Computed values

Formula, Symmetry, System, Functional, Remark, Result, lab value
tetragonal strontium hafnate, I4/mcm, "Y atom occupying a Hf lattice site (Y_Hf), 1 in every 6 substituted", DFT-r2SCAN, doubtful: the cell's symmetry or starting geometry may have kept it from a lower structure, largest on-site spin moment 0.251 Bohr magnetons, -
trigonal Ru₂Co₃Ni, P3m1, "(112̄0) slab, film 3.9 angstroms in thickness", DFT-HSE06, -, largest on-site spin moment 2.221 Bohr magnetons, -
La2ZnVO6, R-3, "(11-20) surface, 8.4 Å film", r2SCAN+D3(BJ), doubtful: the result may have an error that comes from the set-up or the analysis, largest on-site spin moment 0.813 Bohr magnetons, -
Sr2ZrMnO6, Fm-3m, -, r2SCAN+SOC, not the ground state, largest on-site spin moment 2.752 Bohr magnetons; largest single-atom μ_orb (magnitude) 0.018 Bohr magnetons, -
SrCuNiF6, C2, "(100) surface, 5.4 Å film", DFT-HSE06, -, largest on-site spin moment 1.756 Bohr magnetons, -
hexagonal perovskite rubidium cobalt trichloride, -, -, r2SCAN+rVV10, -, largest on-site spin moment 2.636 Bohr magnetons, "ordered moment 3.19 μB (for Co, give or take 0.14, the moment's component along c, at 1.5 K, by neutron diffraction, on a powder)"
orthorhombic K₂AuCoO₄, Amm2, "(010) slab, film 11.1 angstroms in thickness", HISS, -, largest on-site spin moment 1.784 Bohr magnetons, -
orthorhombic ErSeI, Pmmn, -, HSE06+D3(BJ), not the ground state, largest on-site spin moment 2.999 Bohr magnetons, -
Al6PAs5, P-4m2, "neutral As vacancy (site 1 of 3), 48-atom cell", revTPSS, -, largest on-site spin moment 0.056 Bohr magnetons, -
monoclinic AgNCO, P2₁/m, "Ge atom occupying an O lattice site (Ge_O), 1 in every 8 substituted", HSE06+D3(BJ), doubtful: the result may have an error that comes from the set-up or the analysis, largest on-site spin moment 0.224 Bohr magnetons, -
Gd2Cl3, C2/m, -, DFT-PBEsol, -, largest on-site spin moment 6.910 Bohr magnetons, "Gd2Cl3 (phase not stated): ordered moment 5.5 μB (single crystal, for Gd, Gd1 site (octahedra bases), not saturated at 14.5 K, neutron diffraction)"
rhombohedral Ba₂PrSbO₆, R3̄, -, SCAN+rVV10, -, largest on-site spin moment 1.850 Bohr magnetons, -
monoclinic VTe₃, P2₁/m, "ultrathin sheet, number of layers: 1", HSE06+D3(BJ), "doubtful: the run may have ended in a false, metastable or unconverged electronic or spin state", largest on-site spin moment 1.616 Bohr magnetons, -
VNbO4, Pmma, -, mBEEF, -, largest on-site spin moment 1.778 Bohr magnetons, -
Sc2V3O8, C2/m, -, DFT-HSE06, -, largest on-site spin moment 1.799 Bohr magnetons, -
RbGeVCl6, P312, "(11-20) surface, 6.5 Å film", DFT-r2SCAN, -, largest on-site spin moment 1.761 Bohr magnetons, -
CsNiC3N3S3, P21/c, -, optB88-vdW, -, largest on-site spin moment 1.412 Bohr magnetons, -
MgFeAlO4, Imma, -, DFT-r2SCAN, -, largest on-site spin moment 4.059 Bohr magnetons, -
GdSeO3Cl, Pnma, "(010) surface, 3.5 Å film", HISS, -, largest on-site spin moment 6.907 Bohr magnetons, -
Ni3AuC, Pm-3m, -, HSE12, -, largest on-site spin moment 0.849 Bohr magnetons, -
YIr₂O₆, -, "thin film exposing the (112̄0) face, roughly 10 angstroms thick, using the ordered phase's crystallographic axes", DFT-r2SCAN, not the ground state, largest on-site spin moment 0.427 Bohr magnetons, -
monoclinic CsCo₃O₆, C2/m, "(100) slab, film 9.4 angstroms in thickness", HISS, "doubtful: the run may have ended in a false, metastable or unconverged electronic or spin state", largest on-site spin moment 1.174 Bohr magnetons, -
trigonal CoBr₂ (cobalt bromide), P3̄m1, -, DFT-r2SCAN, -, largest on-site spin moment 2.605 Bohr magnetons, "ordered moment 2.86 μB (for Co, 4.2 K)"
cubic Co₄B₆O₁₃, I4̄3m, -, PBEsol+SOC, not the ground state, largest on-site spin moment 2.548 Bohr magnetons; largest single-atom μ_orb (magnitude) 0.184 Bohr magnetons, -
trigonal NaNiO₆I, P312, "(112̄0) slab, film 9.9 angstroms in thickness", EV93, -, largest on-site spin moment 0.832 Bohr magnetons, -
orthorhombic CdNiF₄, Cmmm, "(100) slab, film 10.4 angstroms in thickness", DFT-HSE06, -, largest on-site spin moment 1.803 Bohr magnetons, -
orthorhombic Al₄CO₄ (aluminum tetraoxycarbide), Cmc2₁, "Nb atom occupying an Al lattice site (Nb_Al) (site 3 of 3), 12.5% Nb doping", HISS, "doubtful: differences from other cells or methods may come from unequal k-meshes, smearings or other settings", largest on-site spin moment 0.943 Bohr magnetons, -
CsErS2, R-3m, "(11-20) surface, 8.1 Å film", DFT-PBEsol, -, largest on-site spin moment 2.770 Bohr magnetons, -
monoclinic FeNb₂S₆, C2/m, "ultrathin sheet, number of layers: 1", DFT-HSE06, -, largest on-site spin moment 2.603 Bohr magnetons, -
orthorhombic Sr₅Ca, Pmmn, "Ti atom occupying a Ca lattice site (Ti_Ca), 1 in every 4 substituted", DFT-PBEsol, -, largest on-site spin moment 2.657 Bohr magnetons, -
Ba2MnCrP4O14, P1, -, DFT-PBEsol, -, largest on-site spin moment 4.026 Bohr magnetons; formation energy referenced to the P1̄ phases of BaCrP₂O₇ and BaMnP₂O₇ 2.383 meV per atom, -
monoclinic Gd₂Si₂O₇ (gadolinium pyrosilicate), P2₁/c, -, vdW-DF2, -, largest on-site spin moment 6.758 Bohr magnetons, -